{"compound": "I6LaNaTl2", "space_group": "R3, #146", "method": "DFT (PBEsol)", "bulk modulus [GPa]": 14}
{"compound": "Re2Se5Te3W2", "space_group": "P3m1, #156", "method": "rev-vdW-DF2", "formation energy [eV/atom]": -0.2}
{"compound": "BaMo2O5", "space_group": "C2/m, #12", "method": "DFT (PBEsol)", "volume [Å³/atom]": 12}
{"compound": "BiGd4O4Sb", "space_group": "P4/mmm, #123", "method": "MACE-MPA-0 (machine-learned potential)", "elastic constant C44 [GPa]": 26.92, "Poisson's ratio (Hill average)": 0.305, "longitudinal speed of sound in a polycrystal [km/s]": 3.783, "transverse speed of sound in a polycrystal [km/s]": 2.003, "elastic Debye temperature [K]": 242.4}
{"compound": "CHf5N4", "space_group": "R-3m, #166", "method": "DFT-LDA", "volume [Å³/atom]": 11}
{"compound": "F6InPd", "space_group": "P-1, #2", "system": "uniaxially strained by +2.4% along [100], zero transverse strain", "method": "DFT (r2SCAN)", "remark": "doubtful: the average over energy may be far from the value at the Fermi level itself, and can even change the other way", "density of states within about 0.2 eV of the Fermi level [states/eV per atom]": 0.574}
{"compound": "L12 PuPd3", "space_group": "Pm-3m", "method": "OFR2", "remark": "not the ground state; doubtful: the cell isn't fully relaxed", "net magnetic moment [μB/atom]": 0.0}
{"compound": "AlY2Zn", "space_group": "P4/mmm, #123", "method": "DFT (PBEsol)", "volume [Å³/atom]": 22}
{"compound": "Mn2Ni3Pt3", "space_group": "Cm, #8", "method": "DFT (PBEsol)", "remark": "not the ground state", "formation energy [eV/atom]": 0.0}
{"compound": "Sn", "space_group": "C2/m", "method": "hybrid DFT (HSE06)", "calculated smallest direct gap [eV]": 0.276, "lab value": "Sn (Fd-3m): band gap = 0 eV (at an unstated temperature)"}
{"compound": "Ti3Ru2Cu", "space_group": "P4/mmm", "method": "SG4", "volume [Å³/atom]": 14}
{"compound": "Ba4Zn6TlSiSn8", "space_group": "I-42m", "method": "SOGGA", "remark": "doubtful", "density of states within about 0.4 eV of the Fermi level [states/eV per atom]": 0.291}
{"compound": "Nb2ReSe8W", "space_group": "P-6m2, #187", "method": "PBEsol+DMFT", "largest lasting moment of a d shell in the paramagnet [μB]": 0.250, "largest instantaneous moment of a d shell [μB]": 1.712, "mass enhancement of the quasiparticles": 1.110}
{"compound": "CuHf2IrTi2", "space_group": "P4/mmm, #123", "method": "DFT (PBEsol)", "bulk modulus [GPa]": 158}
{"compound": "BaClPSr", "space_group": "R3m, #160", "method": "RPA@r2SCAN", "formation energy [eV/atom]": -1.9}
{"compound": "La4Tl3", "space_group": "R-3", "method": "DFT (PBEsol)", "bulk modulus [GPa]": 48}